Simulation summary

| Formula | Space group | System | Theory | Remark | Result | expt. |
|---|---|---|---|---|---|---|
| trigonal Cs₃BiSbBr₉ | P3m1 | - | r2SCAN | - | calculated bandgap energy 2.43 eV | - |
| hexagonal Ni₂Ge (dinickel germanide) | P6₃/mmc | (10-10) slab, 7.0 Å thick layer | PBE | - | avg. NN distance rNN 2.375 Å; film thickness measured between the outermost atomic centers 5.840 Å; shortest interatomic distance 2.260 Å | - |
| HfO₂ (hafnium oxide) | - | (100)-oriented film, film thickness ~10 Å | PBE | - | calculated bandgap energy 4.28 eV | - |
| tetragonal Ag₆InSn | P4/mmm | neutral Ag vacancy defect (v_Ag) (next to 8 Ag, 2 In and 2 Sn), 32-atom simulation cell, with respect to the elemental phases | PBE | doubtful: it includes the strain energy of another functional's geometry | formation energy E_f 0.32 eV | - |
| rock-salt zirconium nitride | - | Hf substitutional on Zr (Hf_Zr), 1 out of 16 | PBE | - | unit cell dimension a 4.593 Å; avg. dopant–NN distance (6 neighbors) 2.259 Å; relative change in mean atomic volume -0.192 % | - |
| (1 1 0)-oriented tetragonal Au₂CuSn surface | P4mm | 10.1 Å thick layer | r2SCAN | - | electron work function 4.68 eV | - |
| (11-20)-oriented rhombohedral NaBiTe₂ surface | R3m | 5.2 Å thick layer | PBE0@PBE | - | valence band maximum below the vacuum level 6.02 eV | - |
| Mg2SnGeO6 | R3 | Sb substituting for Sn, 1 in 4 | PBEsol | - | net spin magnetization integrated over the cell 0.926 μB; maximum local spin moment 0.227 μB | - |
| 1T-hafnium diselenide | - | ultrathin sheet, thickness 1 layer | PBE+D3(BJ) | - | energy of cleavage 0.43 J/m² | - |
| NaBi | P4/mmm | (110) surface, 9.6 Å film | PBE | - | electron work function 2.75 eV | - |
| GaAlNP | P3m1 | (11-20) surface, 7.0 Å film | HSE03 | - | E_vac − E_CBM 3.71 eV | - |
| HfZrN2I2 | R3m | neutral N vacancy (next to 1 Hf and 3 Zr), 24-atom cell, from the pure elements | PBE+D3(BJ) | doubtful | formation energy E_f 3.36 eV | - |
| Y3AlN4 | R-3m | (11-20) surface, 8.3 Å film | r2SCAN | - | valence band maximum below the vacuum level 2.97 eV | - |
| monoclinic YScSiO₅ | C2 | - | LDA | doubtful: it includes the strain energy of another functional's geometry | formation energy -3.72 eV per atom | - |
| wurtzite GaAs | P63mc | (10-10) surface, 7.0 Å film | PBE0@PBE | - | E_vac − E_CBM 3.29 eV | GaAs (F-43m): electron affinity = 4.05 eV (revised for more recent band gap values) |
| trigonal Ga₅BP₆ | P3m1 | neutral Ga-on-P antisite (Ga_P) (site 3 of 6), 36-atom simulation cell, with respect to the elemental phases | MACE-MPA-0 (machine-learned potential) | - | formation energy E_f 1.65 eV | - |
| (1 0 0)-oriented tetragonal YNi₂P₂ surface | I4/mmm | 3.8 Å thick layer | PBE | - | mean density of states in a window of roughly ±0.2 eV centred on EF 0.661 states/eV per atom | - |
| TaSn₂S₃Se₃ | - | neutral Se vacancy defect (v_Se) (site 1 of 3) in a sheet, 27-atom simulation cell | PBE | - | mean density of states in a window of roughly ±0.4 eV centred on EF 0.244 states/eV per atom | - |
| trigonal K₃ClI₂ | P-3m1 | Te substitutional on I (Te_I), 1 out of 8 | PBEsol | - | net spin magnetization integrated over the cell 1 μB; maximum local spin moment 0.609 μB | - |
| Ni2GeSi | Pmc21 | (010) surface, 5.7 Å film | PBE | - | electron work function 4.41 eV | - |
| (1 1 0)-oriented tetragonal ordered Ta₀.₅Nb₀.₅C surface | P4/mmm | 8.9 Å thick layer | PBEsol | - | E_surf 1.78 J/m² | - |
| In2SiGeO7 | Cm | - | PBEsol+D3(BJ) | - | calculated bandgap energy 2.38 eV | - |
| trigonal ordered Hg₀.₅Mg₀.₅Se | P3m1 | - | PBE+D3(BJ) | - | electron effective mass 0.05 m₀ | - |
| monoclinic SiC (silicon carbide) | Cm | - | PBE | - | average volume per atom 10.6 Å3/atom | SiC (24-layer polytype, R3m): volume = 10.37 Å³/atom (diffraction) |
| orthorhombic ordered AlP₀.₅As₀.₅ | Pmn2₁ | - | HSE03 | - | calculated width of the largest electronic gap close to EF 1.863 eV; calculated occupied-unoccupied gap 1.863 eV | - |
| tetragonal ordered Hg₀.₅Cd₀.₅Te | I-42d | - | LDA | - | bulk modulus 49 GPa | - |
| BAs | Fmm2 | sheet, 4 layers | PBE | - | valence band maximum below the vacuum level 4.64 eV | - |
| Ga2AlInAs2Sb2 | Pm | - | PBE+D3(BJ) | doubtful: it includes the strain energy of another functional's geometry | formation energy -0.18 eV per atom | - |
| orthorhombic ordered TiGa₀.₅Al₀.₅ | Pmmm | neutral Ti vacancy defect (v_Ti), 32-atom simulation cell, with respect to the elemental phases | PBE | - | formation energy E_f 1.74 eV | - |
| (11-20)-oriented trigonal ordered Hg₀.₅Zn₀.₅S surface | P3m1 | 3.9 Å thick layer | PBEsol | - | calculated lowest direct bandgap 2.219 eV | - |
| monoclinic YTaSe₆ | Pm | ultrathin sheet, number of layers: 2 | r2SCAN | doubtful | electron work function 5.73 eV | - |
| tetragonal PbSnO₂ | P4/nmm | - | PBE+D3(BJ) | - | unit cell dimension a 3.921 Å; lattice parameter c 9.838 Å; crystal density 7.857 g cm⁻³; avg. NN distance rNN 2.275 Å; average spacing between neighboring layers 4.919 Å | - |